Simulation summary

formula & symmetry & system & observed & method & remark & calculated energy gap [eV] \\
\hline
ZrPt3Si3Ge & Pm & at 12 GPa & - & r2SCAN & - & 0.00 \\
ZrTi$_{5}$N$_{6}$ & C2/m, no. 12 & (001) in-plane biaxial strain of +2% & - & PBE & - & 0.00 \\
MgHgSeTe & Pmm2, no. 25 & - & - & PBE0 & - & 1.82 \\
In$_{3}$Ga$_{4}$AlTe$_{8}$ & P3m1, no. 156 & - & - & LDA & - & 0.19 \\
muriate of potash & Fm$\bar{3}$m, no. 225 & at a pressure of 3 GPa & KCl (Fm-3m) at ambient pressure: band gap 8.5 eV & r2SCAN+D3(BJ) & - & 6.36 \\
ZrSiC2 & P3m1 & - & - & GW (G₀W₀@PBE) & - & 1.52 \\
LiNiF$_{4}$ & Cmmm, no. 65 & - & - & PBE & - & 0.00 \\
Rb$_{4}$GeS$_{4}$ & P$\bar{4}$3m, no. 215 & (001) in-plane biaxial strain of -4.5% & - & HSE06@PBE & - & 3.60 \\
Al2AsSb & R3m & +2% biaxial strain in the (11-20) plane, other dimensions held & - & PBE & - & 0.18 \\
MgZn$_{2}$S$_{3}$ & P3m1, no. 156 & - & - & HSE06@PBE & - & 3.51 \\
4H-ZnS & P63mc & started as P63mc (form 2) & band gap 3.85 eV (4H) & HSE06@PBE & - & 3.20 \\
BaPbTi$_{2}$O$_{6}$ & I4mm, no. 107 & (110) in-plane biaxial strain of +1% & - & GLLB-SC & - & 3.72 \\
PbSnHf2O6 & P4/mmm & - & - & revPBE & - & 2.11 \\
half-Heusler ScAuSn & - & - & - & PBEsol & doubtful: the gap is so narrow that the bands may be crossed or inverted & 0.14 \\
TiRuIrAl & P4mm, no. 99 & at a pressure of 9 GPa & - & PBE & - & 0.00 \\
ordered W$_{0.5}$Mo$_{0.5}$O$_{3}$ & P4/n, no. 85 & -2.25% uniaxial deformation along [100] & - & AM05 & - & 0.82 \\
ordered W$_{0.75}$Mo$_{0.25}$O$_{3}$ & Pmm2, no. 25 & (001) in-plane biaxial strain of -1.6% & - & HSE06@PBE & - & 1.98 \\
MgZn$_{2}$S$_{2}$Se & P3m1, no. 156 & (0001) in-plane biaxial strain of +3% & - & GW (G₀W₀@PBEsol) & - & 2.44 \\
Sn$_{2}$Ti$_{2}$SSe$_{7}$ & P3m1, no. 156 & +2.4% uniaxial deformation along [11$\bar{2}$0] & - & LDA & - & 0.00 \\
Th2SbN2 & I4/mmm & - & - & r2SCAN & - & 0.00 \\
ScGe$_{2}$NbO$_{6}$ & Amm2, no. 38 & - & - & PBE & - & 2.95 \\
aluminium nitride & P$\bar{6}$m2, no. 187 & - & AlN (phase not stated): band gap 6.28 eV (5 K, direct, optical absorption) & B3LYP & - & 1.87 \\
InGa$_{2}$AlAs$_{4}$ & Cm, no. 8 & - & - & PBE & - & 0.22 \\
PbHfO3 & P4mm & - & PbHfO3 (perovskite, Pbam): band gap 3.4 eV (optical measurement) & HSEsol & - & 3.18 \\